Calculated properties

| Crystal | Symmetry | System | Theory | Remark | Result | measured |
|---|---|---|---|---|---|---|
| KTA | Pna21, orthorhombic | - | HSE06+D3 | - | theoretical bandgap energy 4.96 eV | optical gap = 3.29 eV (along a, polarized transmission) |
| rock-salt potassium iodide | - | geometry optimized at the r²SCAN+rVV10 level | hybrid DFT (HSE06) | - | theoretical bandgap energy 5.01 eV | band gap = 6.34 eV (rock salt, mostly low-temperature values) |
| pyrite FeS2 | Pa-3 | - | revPBE | of the electrons alone, at long wavelengths | refraction index 4.52; birefringence δ 0.000 | refractive index = 2.5 (pyrite type, at 496 nm) |
| yttrium hypocarbide electride | R-3m, rhombohedral | - | LAK | - | lattice parameter a 3.655 angstrom; c-axis lattice parameter 18.435 angstrom | a = 3.616, c = 17.965 Å |
| filled skutterudite PrFe4P12 | - | - | AM05 | 4f moments left out | Fe spin moment 0.00 μB | - |
| antifluorite disodium selenide | Fm-3m, cubic | - | vdW-DF2 | - | theoretical bandgap energy 1.84 eV | - |
| Ba5Ta4O15 | P-3m1 | - | revPBE+D3 | - | high-frequency dielectric constant 4.72 | - |
| 2H-molybdenum(IV) selenide | - | - | revTPSS | - | formation energy -0.71 eV per atom | formation enthalpy = -234.2 kJ/mol (powder, 298.15 K, fluorine-combustion calorimetry) |
| ZrTe3O8 | Ia-3, cubic | - | HSE06+D3 | - | average volume per atom 14.5 Å³ per atom | volume = 15.06 Å³/atom (293 K, diffraction) |
| MgGa2S4 | C2/c | - | DFT (LDA) | - | formation energy -0.95 eV per atom | - |
| potassium lead chloride | P21/c, monoclinic | - | optB86b-vdW | it relaxed far from the starting structure | bulk modulus K 27 GPa | - |
| m-hafnium(IV) oxide | - | - | optB86b-vdW | - | theoretical bandgap energy 4.01 eV | band gap = 5.9 eV |
| BaSO4 | Pnma | - | DFT-PBE | - | lattice parameter b 5.553 angstrom; c-axis lattice parameter 7.263 angstrom | a = 8.879, b = 5.454, c = 7.154 Å (diffraction, on the paper's own axes) |
| Na2In2SiS6 | Cc, monoclinic | - | r2SCAN+rVV10 | - | formation energy -1.02 eV per atom | - |
| AgPd(IO3)3 | P-1 | - | BEEF-vdW | - | average volume per atom 17.6 Å³ per atom | volume = 15.61 Å³/atom (173 K, diffraction) |
| zinc-blende beryllium monosulfide | - | - | LAK | - | formation energy -1.19 eV per atom | formation enthalpy = -55.8 kcal/mol (298 K) |
| NiWO4 | P2/c | - | rev-vdW-DF2 | without LO-TO splitting | highest optical phonon frequency at Γ 822 cm⁻¹ | highest zone-centre phonon = 891 cm⁻¹ (wolframite, monoclinic, powder, Raman) |
| TlInP2Se6 | P-1, triclinic | - | hybrid DFT (HSE06) | it relaxed far from the starting structure | average volume per atom 30.2 Å³ per atom | volume = 26.06 Å³/atom (175 K, diffraction) |
| strontianite (SrCO3) | Pnma | - | HSEsol | - | lattice parameter a 5.953 angstrom; lattice parameter b 5.066 angstrom; c-axis lattice parameter 8.355 angstrom | a = 5.997, b = 5.09, c = 8.358 Å (diffraction, on the paper's own axes) |
| monocalcium dialuminate | C2/c, monoclinic | - | BEEF-vdW | - | formation energy -3.10 eV per atom | formation enthalpy = -950.7 kcal/mol, or -3.436 eV/atom (298 K) |
| nickelous oxide | Fm-3m, cubic | - | DFT-PBEsol | - | lattice parameter a 4.123 angstrom | a = 4.177 Å (rock-salt) |
| C15 lanthanum dialuminide | - | - | RPBE | - | average volume per atom 23.1 Å³ per atom | - |
| spinel mercury thiochromite | - | - | optB88-vdW | - | Cr spin moment 2.72 μB | ordered moment = 2.71 μB (for Cr, 4.2 K) |
| monoclinic molybdenum(IV) oxide | P21/c, monoclinic | - | HSEsol | - | formation energy -1.99 eV per atom | formation enthalpy = -143 kcal/mol (298 K) |
| La2ZrS5 | Pnma, orthorhombic | - | revTPSS | - | formation energy -2.11 eV per atom | - |
| Hg3AsS4Br | P63mc, hexagonal | - | optB86b-vdW | - | average volume per atom 25.2 Å³ per atom | - |
| xenotime erbium(III) phosphate | - | - | HSE06+D3 | the highest polar mode's | transverse optical phonon frequency at the Γ point 1096 cm⁻¹ | - |
| CrAs | Pnma | - | DFT (LDA) | - | average volume per atom 13.3 Å³ per atom | volume = 15.57 Å³/atom (diffraction) |
| Ni2MnGa | Fm-3m, cubic | - | BEEF-vdW | - | net magnetization 1.07 μ_B/atom | saturation moment per atom = 1.04 μB (L21, spontaneous magnetisation at 4.2 or 5 K) |
| LuFeO3 orthoferrite | - | - | revPBE | in its own antiferromagnetic order | net magnetization 0.00 μ_B/atom | saturation moment per atom = 0.0108 μB (orthoferrite, in a saturating field, weak ferromagnetic moment of canted antiferromagnet) |
| α-samarium metal | - | - | optB86b-vdW | - | longitudinal sound velocity 3.04 km s⁻¹; transverse sound velocity 1.75 km s⁻¹; characteristic Debye temperature Θ 181 K | longitudinal speed of sound = 2.875 km/s (293 K), transverse speed of sound = 1.64 km/s, Debye temperature = 166 K (rhombohedral, mean value) |
| zinc-blende CuCl | F-43m | - | DFT-PBE | - | bulk modulus K 49 GPa | bulk modulus = 39.3 GPa (sphalerite) |